Simulation summary

## wurtzite ZnO (P63mc), +3.6% biaxial strain in the (0001) plane
HSE06@PBE results
computed band gap: 2.5 eV
lab value: unstrained ZnO (P63mc): band gap 3.2 eV (bulk)

## hexagonal NiSe
PBE results
computed band gap: 0.0 eV

## Pt2Mo5Ti (P-4m2)
PBE results
computed band gap: 0.0 eV

## wurtzite AlN (P63mc), -0.75% uniaxial strain along [11-20]
PBE+D2 results
computed band gap: 4.2 eV
lab value: unstrained AlN (hexagonal, P63mc): band gap 6.0 eV

## hexagonal SnTi3
r2SCAN+SOC results
computed band gap: 0.0 eV

## ordered Si0.5Ge0.5 (P-3m1)
GW (G0W0@PBE) results
computed band gap: 0.6 eV
lab value: Si0.5Ge0.5 (alloy, amorphous): optical gap 1.45 eV (film, hydrogenated a-Si,Ge:H, about 50 at.% Ge, glow discharge, Tauc plot)

## antifluorite Na2Se (Fm-3m), at 3 GPa
GW (G0W0@PBEsol) results
computed band gap: 4.0 eV

## zinc blende BAs, -2.25% uniaxial strain along [110], other dimensions held
WC results
computed band gap: 0.9 eV
lab value: unstrained BAs (cubic (zinc blende), F-43m): band gap 1.82 eV (single crystal, 300 K, UV-visible absorption)

## MgCN2 (R-3m)
GW (G0W0@PBE) results
computed band gap: 6.2 eV

## hcp Re, -2.4% biaxial strain in the (0001) plane
PBEsol results
computed band gap: 0.0 eV
lab value: unstrained Re (P63/mmc): band gap 0 eV (a metal, no gap)

## InAl2PAs2 (P3m1)
SCAN results
computed band gap: 1.2 eV

## stishovite (SiO2) (P42/mnm), -3.6% uniaxial strain along [110], other dimensions held
HSE06@PBE results
computed band gap: 8.0 eV
lab value: unstrained SiO2 (P42/mnm): optical gap 8.75 eV (single crystal, 290 K, optical absorption threshold)

## CaC2 (I4/mmm)
PBEsol results
computed band gap: 1.1 eV

## zinc blende HfC
HSEsol results
remark: doubtful: the step to a band edge, which was taken from another method's bands, may not hold here
computed band gap: 0.9 eV

## ordered AlP0.5Sb0.5 (P-4m2), on the lattice of Al2PAs
HSE06 results
computed band gap: 0.9 eV

## ordered AlP0.5As0.5 (P-4m2), +3% biaxial strain in the (001) plane
GW (G0W0@PBEsol) results
computed band gap: 1.7 eV